Computed values

When CsZnAs (P-6m2) is calculated with DFT-LDA (remark: without LO-TO splitting), the highest-frequency Γ mode without LO–TO splitting is 247 1/cm.
We ran PET-OMat-S (machine-learned potential) on Y4PAsBi2 (P2/m) (on the lattice of Sc4PAsBi2) (remark: without LO-TO splitting) and found that its highest-frequency Γ mode without LO–TO splitting is 320 1/cm.
When wurtzite indium monoantimonide is calculated with r2SCAN meta-GGA (remark: without LO-TO splitting), the highest-frequency Γ mode without LO–TO splitting is 176 1/cm. Experimentally, InSb (zinc blende, F-43m) has a highest zone-centre phonon of 180 cm⁻¹ (Raman spectroscopy).
We ran DFT (PBEsol) on W3Mo3Al2 (Pmm2) (remark: without LO-TO splitting) and found that its highest-frequency Γ mode without LO–TO splitting is 360 1/cm.